DFT results

- Ti5NbZn6 (Immm), (001) surface, 17.8 Å film: r2SCAN net moment 0.33 μB/atom
- HfZr3CN3 (P4mm): r2SCAN lattice constant a 3.254 Å, lattice constant c 9.215 Å
- La2CuSi2(010) surface (C2/m), slab thickness = 4.2 Å: PBEsol surface energy 1.29 J/m2
- Cs2SeF2Cl4 (I4/mmm), neutral native Cl interstitial, 36-site supercell, all Δμ = 0 relative to the elemental phases: r2SCAN (remark: doubtful) defect formation energy 1.01 eV
- GaAl3N3As(11-20) surface (P3m1), slab thickness = 4.9 Å: HSE06 ionization energy 5.23 eV
- LiNbO3-type MgSnO3(11-20) surface, slab thickness = 10.5 Å: TASK electron affinity 4.33 eV
- ZrRh5In4(110) surface (P4/mmm), slab thickness = 9.2 Å: r2SCAN work function 4.57 eV
- orthorhombic perovskite CaIrO3: r2SCAN density of states within about 0.4 eV of the Fermi level 0.577 states/eV per atom
- Hf4S2Se5Te (P3m1): r2SCAN+D3(BJ) density of states within about 0.4 eV of the Fermi level 0.136 states/eV per atom
- HgTeCl (P-1), sheet, number of layers: 4: HSE06+D3 computed smallest direct gap 1.545 eV
- Pt5CdP (P4/mmm): optB88-vdW density of states within about 0.4 eV of the Fermi level 0.444 states/eV per atom
- OsTlO3 (R-3): HSE06 computed band gap 0.27 eV
- VSe2H (R3m), sheet, number of layers: 1: r2SCAN (remark: doubtful: it includes the strain energy of another functional's geometry) energy of formation -0.58 eV/atom
- Ca2Pt3AlSi4 (C222), Pd substituting for Pt (4-fold site), 1 in 9: SevenNet-l3i5 (machine-learned potential) substitution energy 0.40 eV
- Ta3Au2 (I4/mmm): SevenNet-l3i5 (machine-learned potential) volume 18.0 Å³/atom
- ZrPdTe4 (P-3m1): r2SCAN+rVV10 density of states within about 0.4 eV of the Fermi level 0.380 states/eV per atom
- Cu5Al4 (I4/mmm), (110) surface, 22.2 Å film: EAM (force field) surface energy 1.24 J/m2
- BaZnO2 (P3121): rigid-ion Morse (force field) elastic constant C44 36.23 GPa, Poisson's ratio (Hill average) 0.330, longitudinal speed of sound in a polycrystal 4.509 km/s, transverse speed of sound in a polycrystal 2.270 km/s, elastic Debye temperature 294.4 K
- TiMoAlC (P63mc), (11-20) surface, 4.5 Å film: r2SCAN mean distance to the nearest neighbour 2.205 Å, distance between the film's outermost nuclei 3.023 Å, shortest distance between two atoms 1.982 Å
- ordered Ga0.5Al0.5As0.5Sb0.5(100) surface (Pmm2), slab thickness = 14.6 Å: PBEsol ionization energy 4.68 eV
- Pd3Te4 (R-3m): PET-OMAD-S (machine-learned potential) elastic constant C44 11.17 GPa, Poisson's ratio (Hill average) 0.396, longitudinal speed of sound in a polycrystal 3.187 km/s, transverse speed of sound in a polycrystal 1.320 km/s, elastic Debye temperature 156.8 K
- YbCu2 (P63/mmc), substitutional Mn impurity at the Cu site (site 1 of 2), 1 out of 24: r2SCAN (remark: doubtful: the average over energy may be far from the value at the Fermi level itself, and can even change the other way) density of states within about 0.4 eV of the Fermi level 2.663 states/eV per atom, spin polarisation near the Fermi level -7.10 %
- hexagonal CdTe, substitutional Se impurity at the Cd site, 1 out of 18: PBEsol computed widest gap near the Fermi level 0.795 eV, computed gap between filled and empty levels 0.795 eV; vs measured: CdTe (wurtzite, P63mc): band gap = 1.53 eV (nanostructure, micro-photoluminescence)
- TiSnPtS6 (R3), sheet, number of layers: 4: r2SCAN+rVV10 hole mass (harmonic mean over directions) 3.406 m_e
- ScIn4AlN6 (P3m1), substitutional Cd impurity at the In site (site 4 of 4), 1 out of 16: PBEsol (remark: doubtful) net spin moment of the cell 0.250 μB, largest spin moment on one atom 0.061 μB
- BeCd3Te4 (P-43m), substitutional Ag impurity at the Be site, 1 out of 4: HSE06 computed widest gap near the Fermi level 1.820 eV, computed gap between filled and empty levels 0.000 eV
- CaLa2Pt2 (P4/mbm): MACE-MPA-0 (machine-learned potential) elastic constant C44 22.70 GPa, Poisson's ratio (Hill average) 0.359, longitudinal speed of sound in a polycrystal 3.176 km/s, transverse speed of sound in a polycrystal 1.490 km/s, elastic Debye temperature 167.2 K
- Hf5AlSn2 (C2/c), neutral Sn vacancy, 32-atom simulation cell: HSE06 density of states within about 0.4 eV of the Fermi level 0.659 states/eV per atom
- Ba3Cu4P4 (P-3m1), neutral P vacancy (4-fold site), 33-atom cell, from the pure elements: SOGGA (remark: doubtful: it includes the strain energy of another functional's geometry) defect formation energy 0.52 eV
- Zr3Ta2AlC2 (P3m1), substitutional Ga impurity at the Al site, 1 out of 4: HSE06 substitution energy -0.13 eV
- ZrRh2(100) surface (Pnma), slab thickness = 5.5 Å: PBEsol work function 3.94 eV
- Hf5Ga (Cmmm), (010) surface, 6.5 Å film: PBEsol surface energy 2.07 J/m2